WSSe (P-3m1), uniaxial [11-20] strain of +2%, laterally clamped
functional: DFT-LDA
remark: doubtful
electron effective mass m*: 0.53 mₑ

MgRu6As2P2 (Amm2), -1% biaxial strain in the (001) plane
functional: GGA-PBE
lattice constant a: 3.599 Å
cell length b: 6.991 Å
unit-cell parameter c: 12.58 Å
calculated density: 8.838 g/cm^3
mean distance to the closest neighbouring atom: 2.435 Å
minimum first-shell distance around Mg: 2.837 Å

CoNi4Si10 (R-3m), uniaxial strain ε = +1.5% along [0001]
functional: GGA-PBE
average strain perpendicular to the loading direction: -0.365 %

Na4AuCuP2 (C2/m)
functional: GGA-PBE
minimum first-shell distance around P: 2.253 Å
longest center-to-vertex distance in the P coordination polyhedron: 2.413 Å

ZrNbCN (P4/mmm), (001)-plane biaxial strain: -0.5%
functional: PET-OMat-S (machine-learned potential)
volume per atom: 11.8 Å3/atom

SrLa2P2Cl2 (Cc), (001)-plane biaxial strain: -0.5%
functional: GGA-PBEsol
longest center-to-vertex distance in the Cl coordination polyhedron: 3.812 Å
ε⊥ (normal to the (001) plane): 0.389 %

Li6SiTe (Pmmm)
functional: GGA-PBEsol
calculated density: 1.665 g/cm^3
mean distance to the closest neighbouring atom: 2.509 Å
lattice constant a: 4.677 Å
cell length b: 5.156 Å
unit-cell parameter c: 8.159 Å
mean radius of the first coordination shell around the lithium site: 2.693 Å

ordered Zr0.5Ti0.5O2 (P-4m2)
functional: HSE
calculated min. direct gap: 4.128 eV
expt.: Zr0.5Ti0.5O2 (alloy, Pbcn): band gap 3.65 eV (diffuse reflectance at room temperature)

LiIrSc2 (Fm-3m)
functional: GGA-PBEsol
calculated band gap Eg: 0.00 eV

ordered GeS0.5Te0.5 (Pm), (001) biaxial strain, ε∥ = +1.6%, ε⊥ = 0
functional: GGA-PBE
remark: without LO-TO splitting
top zone-centre optical mode: 260 cm^-1

pyrite-type platinum dibismuthide (Pa-3)
functional: PET-MAD-S 1.6 (machine-learned potential)
volume per atom: 25.8 Å3/atom
expt.: volume 25.08 Å³/atom (diffraction)

CdZnS2 (P3m1), -1% biaxial strain in the (11-20) plane
functional: GGA-PBE
remark: without LO-TO splitting
top zone-centre optical mode: 311 cm^-1